{"formula": "Y2PdAuAl4", "sg": "Amm2", "xc": "PET-OMat-S (machine-learned potential)", "E_form [eV/atom]": -0.8}
{"formula": "CsSnCl3", "sg": "I4/mcm", "xc": "rSCAN", "computed minimum direct band gap [eV]": 1.279, "lab value": "CsSnCl3 (cubic perovskite, Pm-3m): band gap = 2.83 eV (powder, 300 K, UV-visible diffuse reflectance)"}
{"formula": "PbGeAs2", "sg": "I-42d", "xc": "MS1", "volume [Å³/atom]": 26}
{"formula": "CoCuAl2", "sg": "Imm2", "xc": "HSE", "bulk modulus K [GPa]": 153}
{"formula": "La2Rh2AlSi", "sg": "P4mm", "xc": "GGA-PBEsol", "min. optical phonon freq. at Γ (imag. as negative) [cm⁻¹]": 90.78}
{"formula": "PbZnSeTe", "sg": "Cc", "xc": "HSE", "remark": "doubtful: this method may have relaxed the cell to another structure than the given one", "volume [Å³/atom]": 31}
{"formula": "ScKTe2", "sg": "P-421m", "xc": "PET-OMAD-S (machine-learned potential)", "min. optical phonon freq. at Γ (imag. as negative) [cm⁻¹]": -84.77}
{"formula": "BaBi2O4", "sg": "C2/m", "xc": "B1WC", "computed minimum direct band gap [eV]": 3.760}